r2SCAN+rVV10 run on triclinic W2VSe2S2 (#2) finished: largest local moment = 2.17 Bohr magnetons, μ_0M_s = 0.00 T, energetic preference for ferromagnetism over the lowest-lying alternative ordering = -157 meV per magnetic atom
r2SCAN+U run on LiPdCrO4 (P2/m) finished: V/N = 10.5 Å³ per atom
HSE06 run on orthorhombic CdAs2 (#41) finished: calculated band gap = 1.53 eV [lab value: CdAs2 (I4122): band gap = 1.0 eV (approximate value, crystalline)]
Boltzmann equation in r2SCAN+rVV10 run on zinc blende ZnPo, temperature: 300 finished: average lattice thermal conductivity at 300 K (r2SCAN+rVV10) = 10.9 W/(m K), lowest principal lattice thermal conductivity at 300 K from the phonon Boltzmann equation with r2SCAN force constants = 10.88 W/(m K), lattice thermal conductivity anisotropy ratio κ_max/κ_min at 300 K (BTE, r2SCAN) = 1.00, average phonon broadening relative to mode frequency at 300 K from the BTE with the r2SCAN functional = 0.97 %, off-diagonal fraction κOD/κL at 300 K (BTE, r2SCAN) = 0.89 %
r²SCAN run on Sc3TiB8 (Cmmm) finished: formation energy per atom = -0.81 eV atom⁻¹
r²SCAN run on tetragonal PdNd2BaO5 (#127) finished: phononic thermal conductivity κph parallel to the crystallographic a axis at 300 K from the BTE at the r2SCAN level = 2.97 W/(m K), lattice thermal conductivity along the b axis at 300 K (BTE, r2SCAN) = 2.97 W/(m K), lattice thermal conductivity along the c axis at 300 K (BTE, r2SCAN) = 3.22 W/(m K), r2SCAN BTE mean free path Λ50 at 50% thermal conductivity accumulation at 300 K = 11.4 nm, average LTC at 300 K excluding isotope scattering, from r2SCAN Boltzmann transport calculations = 3.09 W/(m K), four-phonon contribution to the total scattering rate of heat-carrying phonons at 300 K (BTE, r2SCAN) = 10.4 %
r2SCAN, with independent particles run on hexagonal Ni3N finished: film k at 193 nm = 1.36, film n at 193 nm = 1.17
r2SCAN+rVV10 run on CsW2O6 (Fd-3m) finished: largest local moment = 0.23 Bohr magnetons, μ_0M_s = 0.09 T, magnitude of the spin polarization at the Fermi level = 100 %, energetic preference for ferromagnetism over the lowest-lying alternative ordering = 12 meV per magnetic atom
HSE06 run on layered perovskite TiSr2O4 finished: calculated minimum direct energy gap = 3.71 eV, calculated fundamental gap including spin–orbit effects = 3.52 eV [lab value: band gap = 3.52 eV (powder, 295 K, diffuse reflectance)]
r²SCAN run on orthorhombic ScSe2 (#62) finished: net magnetization = 0.00 μB/atom
r²SCAN run on orthorhombic BiRb2 (#62) finished: mass density = 4.54 g/cm3, formation energy ΔEcp relative to the most competing phases = -1 meV per atom, cohesive energy per atom = 1.74 eV atom⁻¹, density of states at the Fermi level = 0.04 per eV per atom
r²SCAN run on rock salt ThSb finished: net magnetization = 0.00 μB/atom
r²SCAN run on triclinic GaLuCs2O4 (#1), (010) face finished: surface energy = 0.72 J/m^2
r²SCAN run on rhombohedral Ni2Y2Ca (#166) finished: net magnetization = 0.00 μB/atom
r2SCAN+U run on monoclinic VPt2O6 (#12) finished: V/N = 11.0 Å³ per atom
Boltzmann equation in r2SCAN+U run on monoclinic MoBaO4 (#14), temperature: 400 finished: average lattice thermal conductivity at 400 K from the Boltzmann transport equation with r2SCAN+U = 0.72 W/(m K), lattice thermal conductivity along the least conductive direction at 400 K (BTE, r2SCAN+U) = 0.56 W/(m K), κL,max/κL,min at 400 K from the r²SCAN+U phonon BTE = 1.47, average phonon linewidth-to-frequency ratio at 400 K from the Boltzmann transport equation with r2SCAN+U = 7.49 %, off-diagonal share of the phonon thermal conductivity at 400 K in an r2SCAN+U BTE calculation = 65.68 %
r2SCAN+rVV10 run on orthorhombic As2Se5 (#43) finished: V/N = 30.6 Å³ per atom
Boltzmann equation in r2SCAN+rVV10 run on rhombohedral Tl3AsS3 (#160), temperature: 300 finished: average phonon broadening relative to mode frequency at 300 K from the BTE with the r2SCAN functional = 9.16 %
r²SCAN run on Y3InTe6 (Cmc21) finished: calculated band gap = 1.04 eV
r²SCAN run on rhombohedral RuLiO3 (#161) finished: net magnetization = 0.00 μB/atom
G₀W₀@r2SCAN run on orthorhombic ScGe3 (#63), start: r²SCAN finished: excited-electron lifetime at 2 eV from one-shot GW = 17.2 fs, λ_IMFP of electrons at an energy of 2 eV (G0W0) = 7.6 nm, inelastic lifetime τ of 2 eV holes in the G0W0 approximation = 9.3 fs, hole IMFP at 2 eV (G0W0) = 6.5 nm, λ_IMFP of electrons at an energy of 5 eV (G0W0) = 1.2 nm
HSE06 run on orthorhombic UInBa2S6 (#31) finished: calculated minimum direct energy gap = 2.14 eV
r²SCAN run on ZnSc8Hf3Zr4N16 (R3m) finished: G-modulus = 169 GPa, Young's modulus of elasticity = 408 GPa
strained cells' levels (r2SCAN, without spin-orbit coupling) run on cubic Ga12ZnK4P10 (#217), temperature: 900, bands: hse06, carriers: electrons, doping: 19 finished: electron deformation potential = 1.7 eV
r²SCAN run on rhombohedral Be6Cu (#148) finished: V/N = 8.4 Å³ per atom
r2SCAN+rVV10 run on trigonal GeSe2O6 (#147) finished: V/N = 13.2 Å³ per atom
r²SCAN run on Ag3TaS4 (P-43m) finished: V/N = 28.1 Å³ per atom
HSEsol run on monoclinic Al4BaSe7 (#7) finished: electronic dielectric constant = 5.35, lowest optical phonon frequency at Γ = 9 cm^-1, highest Γ-point phonon frequency including LO–TO splitting = 445 cm^-1
Boltzmann equation in r2SCAN+U run on Ga4V2O9 (P-3c1) (remark: without scattering by spins) finished: κL,max/κL,min at 300 K from the r²SCAN+U phonon BTE = 1.63, lattice thermal conductivity along the least conductive direction at 300 K (BTE, r2SCAN+U) = 4.78 W/(m K), r2SCAN+U direction-averaged lattice thermal conductivity κL at 300 K = 5.78 W/(m K)
r²SCAN run on cubic ScFeI (#216), no spin finished: G-modulus = 65.6 GPa, Young's modulus of elasticity = 166 GPa
Meep, on r2SCAN run on tetragonal YI2 (#139) finished: wire-grid extinction ratio (ER) at λ = 193 nm = 29.3 dB, WGP transmittance at 193 nm = 27 %
r²SCAN run on trigonal HfCs2F6 (#164), (0001) face finished: surface energy = 0.16 J/m^2